Formula; Symmetry; Case; Method; Remark; Calculated energy band gap [eV]; experimental value
CoCu; No. 166; (112̄0) surface plane, thickness t = 5.0 Å; PBE; -; 0.00; -
YAl2Si2; P-3m1; (11-20) surface, 8.4 Å film; WC; -; 0.00; bulk YAl2Si2 (CaAl2Si2 type, P-3m1): band gap 0 eV (a metal, no gap)
GeSi2; P3m1; (11-20) surface, 5.8 Å film, hydrogen-capped; HSE06; -; 2.16; -
ordered Si₀.₅Ge₀.₅; No. 51; (001) surface plane, H-passivated thin film, t = 16.5 Å; MS2; -; 1.12; Si0.5Ge0.5 (alloy, amorphous): optical gap 1.45 eV (film, hydrogenated a-Si,Ge:H, about 50 at.% Ge, glow discharge, Tauc plot)
β-Ga2Se3; Cc; -; HSE06@PBE; -; 1.95; band gap 2.04 eV (β, 77 K, indirect, electroabsorption)
Ti₃CoPd₂Ge₃; No. 38; -; r2SCAN; -; 0.00; -
TiMoC; No. 156; -; RPBE; -; 0.00; -
LiMgH₃; No. 161; -; HSE06; -; 5.13; -
ordered GaP₀.₄As₀.₆; No. 44; (100) surface plane, thickness t = 7.9 Å; HSE06@PBE; -; 1.69; bulk GaP0.4As0.6 (alloy, F-43m): band gap 1.91 eV (300 K)
BAs; No. 156; 2D form, 4L; rev-vdW-DF2; -; 0.55; bulk BAs (zincblende, F-43m): band gap 1.82 eV
ordered Sn₀.₅Ge₀.₅S; No. 8; (010) surface plane, thickness t = 7.8 Å; HSE06@PBE; -; 1.36; -
B₂NP; No. 156; (112̄0) surface plane, thickness t = 5.8 Å; HSE06@PBE; -; 1.60; -
wurtzite GaN; -; (101̄0) surface plane, thickness t = 11.2 Å; LAK; -; 2.00; bulk GaN (wurtzite, P63mc): band gap 3.4 eV (optical)
LuScNi2Sb2; R3m; (11-20) surface, 8.6 Å film; PBE; doubtful: the gap is so narrow that the bands may be crossed or inverted; 0.07; -
Ge₃Si₆C; No. 8; (010) surface plane, thickness t = 3.8 Å; PBEsol; -; 0.70; -
Ge₂P₂Te; No. 164; 2D form, 3L; LDA; -; 0.00; -